DFT results

| Compound | Symmetry | System | observed | Method | Computed band gap Eg [eV] |
|---|---|---|---|---|---|
| alpha-Ti | P63/mmc | at 1.5 GPa | Ti (P63/mmc) at ambient pressure: band gap 0 eV (a metal, no gap) | optB88-vdW | 0.0 |
| Sc2AlN3 | P-3m1 | +2% biaxial strain in the (10-10) plane | - | PBE0 | 2.2 |
| zinc-blende ZnSe | - | under biaxial strain of +1.5% in the (001) plane | unstrained ZnSe (F-43m): band gap 2.6 eV (300 K) | PBE | 1.2 |
| NaNCS | R3m | - | - | r2SCAN+SOC | 4.1 |
| B2 P1 Sb1 | P4̄m2, no. 115 | - | - | PBE | 0.6 |
| C1 V2 | P3̄m1, no. 164 | using the Ta₂C cell parameters | unstrained VC0.5 (alloy, orthorhombic, Pbcn): band gap 0 eV (a metal, no gap) | revPBE | 0.0 |
| In1 Na1 O2 | R3̄m, no. 166 | uniaxial strain ε = -2.25% along [0001] | unstrained In1 Na1 O2 (R-3m): band gap 3.9 eV (powder) | HSE06@PBE | 3.6 |
| Ge1 Si7 | P3m1, no. 156 | - | - | GFN1-xTB (tight binding) | 0.4 |
| antifluorite Na₂O | - | under an applied pressure of 7.5 GPa | - | PBE | 2.4 |
| PbSb2O6-type CaSb2O6 | P-31m | - | band gap 3.6 eV (layered structure) | HSE06@PBE | 4.6 |
| zinc-blende SiGe | - | (001) plane strained biaxially by -2.4%, remaining dimensions unchanged | Si0.5Ge0.5 (alloy, amorphous): optical gap 1.43 eV (film, hydrogenated a-Si,Ge:H, about 50 at.% Ge, magnetron sputtered, Tauc plot) | GW (G0W0@PBE) | 0.8 |
| Au1 Ni2 Si1 | Fm3̄m, no. 225 | - | - | r2SCAN | 0.0 |
| As2 B1 In1 | R3m, no. 160 | - | - | PBEsol | 0.0 |
| half-Heusler LiZnAs | F-43m | - | band gap 1.51 eV (300 K, optical absorption edge) | HSE06 | 1.7 |
| Mg2Si | Fm-3m | +1.5% uniaxial strain along [001] | unstrained Mg2Si (anti-fluorite, Fm-3m): band gap 0.78 eV | WC | 0.2 |
| cubic K₂SiF₆ | - | under an applied pressure of 6 GPa | K2SiF6 (Fm-3m) at ambient pressure: optical gap 9.6 eV (powder, 7.3 K, exciton peak in synchrotron VUV luminescence excitation spectrum) | HSE06@PBE | 10.8 |
| Sr2NBr | R-3m | - | - | HSE06@PBE | 3.1 |
| TiTaCN | P4/mmm | - | - | SCAN | 0.0 |
| antifluorite Rb₂Se | - | - | - | HSE06 | 2.8 |
| Al3 Ba1 H3 Si3 Sr2 | R3, no. 146 | - | - | PBEsol | 0.5 |
| zinc-blende GaP | - | (001) plane strained biaxially by +1%, remaining dimensions unchanged | unstrained GaP (F-43m): band gap 2.24 eV (300 K) | PBEsol | 1.4 |
| Al3P2As | P3m1 | - | - | GW (G0W0@PBEsol) | 2.0 |
| rock-salt MgS | - | uniaxial strain ε = +2% along [001] | - | HSE06@PBE | 3.8 |
| Al2 B1 P3 | I4̄m2, no. 119 | - | - | HSE06 | 1.6 |
| AlSb | F-43m | - | band gap 1.6 eV (zincblende, 0 K) | HSE06 | 1.8 |
| sinoite (Si₂N₂O) | - | under an applied pressure of 12 GPa | - | HSE06@PBE | 7.1 |
| antifluorite Li₂S | Fm3̄m, no. 225 | (110) plane strained biaxially by +3%, remaining dimensions unchanged | - | HSE06@PBE | 4.3 |
| Ca4 O1 S3 | Pm3̄m, no. 221 | - | - | PBE | 2.2 |
| cubic antiperovskite Ca₃NBi | - | - | - | PBE | 0.4 |
| Ga2 S1 Se1 | R3m, no. 160 | - | - | LDA | 1.1 |
| rock-salt PbSe | Fm3̄m, no. 225 | - | band gap 0.28 eV (cubic) | GW (G0W0@PBE) | 0.6 |
| cubic CdTe | F4̄3m, no. 216 | under biaxial strain of +1.5% in the (111) plane | unstrained CdTe (cubic, F-43m): band gap 1.45 eV | HSE06 | 1.3 |